Benchmark for ThP (Fm-3m)

Resistivity at 300 K. Calculations give 12 μΩ cm with PBEsol with spin–orbit coupling, 14 μΩ cm with DFT-r2SCAN and 11.82 μΩ cm with DFT-PBEsol. Measurements give 34 μΩ cm (rocksalt, 293 K, specimen not of high purity or density).

Cohesive energy. Calculations give 6.69 eV/atom with r2SCAN+rVV10, 6.4 eV/atom with DFT-r2SCAN and 6.46 eV/atom with DFT-PBE. Experiment gives 1270 kJ/mol, or 6.581 eV per atom (heats of formation).

Formation energy. Calculations give -1.564 eV/atom with DFT-PBEsol, -1.739 eV/atom with r2SCAN+rVV10, -1.741 eV/atom with DFT-r2SCAN and -1.578 eV/atom with DFT-PBE. Measurements give -83.2 kcal/mol, or -1.8 eV/atom (formation enthalpy, single crystal, 298 K) and -361.3 kJ/mol, or -1.872 eV/atom (formation enthalpy, 298 K, relative to white phosphorus).

Band gap. Calculations give 0.00 eV with r2SCAN+rVV10, 0.00 eV with DFT-PBE, 0.00 eV with DFT-r2SCAN and 0.00 eV with DFT-PBEsol. Experiment gives 0 eV (rocksalt, metallic, no gap).

Volume. Calculations give 25.26 Å³/atom with DFT-r2SCAN, 24.4 Å³/atom with DFT-PBEsol, 25.06 Å³/atom with r2SCAN+rVV10, 24.69 Å³/atom with the RPA on the volume (on r2SCAN's orbitals) and 25.11 Å³/atom with DFT-PBE. Experiment gives 24.69 Å³/atom (diffraction), 24.80 Å³/atom (diffraction) and 24.62 Å³/atom (diffraction).

Density. Calculations give 8.95 g/cm³ with DFT-PBEsol, 8.64 g/cm³ with DFT-r2SCAN, 8.72 g/cm³ with r2SCAN+rVV10 and 8.7 g/cm³ with DFT-PBE. Measurements give 8.81 g/cm³ (cubic) and 8.813 g/cm³ (X-ray).